HSE06 gives Zn₂VN₃ in Cmc2₁ a calculated energy band gap of 2.4 eV. Measurements on Zn2VN3 (alloy, P63mc) find a band gap of 2.15 eV (film, optical transmittance edge). HSE06 gives KAgSn₂Cl₆ in P1 a calculated energy band gap of 3.8 eV. HSE06 predicts that Ca3BiP in Pnma has a calculated energy band gap of 1.4 eV. HSE06 predicts that In(SeO₃)F in P-1 has a calculated energy band gap of 4.6 eV. HSE06 predicts that V₂CoRhGe₂ in Pm has a calculated energy band gap of 1.3 eV. r2SCAN predicts that Sr₃CaNb₂O₉ in P2₁/c has a calculated energy band gap of 3.7 eV. r2SCAN+U predicts that Cs2BaNpO5 in Immm has a calculated energy band gap of 2.8 eV. HSE06 predicts that Cu₂CdGeTe₂Se₂ in Fmm2 has a calculated energy band gap of 0.6 eV. r2SCAN gives TiNi₁₄Si in P4/mmm a calculated energy band gap of 0.0 eV. r2SCAN+rVV10 gives NiCo₂Te₆ in P-31m a calculated energy band gap of 0.0 eV. HSE06 gives Mg6SiO8 in Fm-3m a calculated energy band gap of 6.8 eV. HSE06 predicts that Ba₂MnTiSe₆ in P-3m1 has a calculated energy band gap of 0.1 eV. HSE06 gives GeIrSe in P21 a calculated energy band gap of 1.4 eV. HSE06 predicts that CsTlCoCl₆ in C2 has a calculated energy band gap of 3.4 eV. HSE06 predicts that Ti(TeO3)2 in P21/c has a calculated energy band gap of 4.0 eV. HSE06 gives BaP₄O₁₁ in P2₁/c a calculated energy band gap of 7.1 eV. r2SCAN predicts that SrPtIn₂ in Cmcm has a calculated energy band gap of 0.0 eV. HSE06 predicts that TlAgMoCl6 in P21 has a calculated energy band gap of 0.6 eV. HSE06 predicts that CaFe₃O(PO₄)₃ in P2₁/m has a calculated energy band gap of 3.3 eV. HSE06 gives Rb₂NaLuBr₆ in Fm-3m a calculated energy band gap of 5.4 eV. HSE06 gives SrSb₂F₁₂ in C2 a calculated energy band gap of 7.3 eV. HSE06 predicts that HgMnPoO6 in P312 has a calculated energy band gap of 1.4 eV. HSE06 predicts that NaVTe₂ in C2/m has a calculated energy band gap of 0.0 eV. GW (G₀W₀@r2SCAN) gives ordered Sr₀.₇₅Ca₀.₂₅TiO₃ in C2 a calculated energy band gap of 3.9 eV. r2SCAN gives YAcO₂S in P4mm a calculated energy band gap of 3.8 eV. HSE06 gives Mn₃Nb₆O₁₁ in P-3m1 a calculated energy band gap of 1.3 eV. HSE06 predicts that KZn₂AsH₂ in P2₁/m has a calculated energy band gap of 2.7 eV. HSE06 predicts that Ba₃Nb₂O₇ in Cmmm has a calculated energy band gap of 0.0 eV. HSE06 gives γ-GaSe in R3m a calculated energy band gap of 1.9 eV. As measured, it has a band gap of 2.0 eV. HSE06 predicts that Cs₂TcClF₅ in I4mm has a calculated energy band gap of 4.2 eV. HSE06 predicts that Li₃B₇O₁₂ in P-1 has a calculated energy band gap of 7.5 eV. HSE06 predicts that BaCdAsI in R-3m has a calculated energy band gap of 1.2 eV.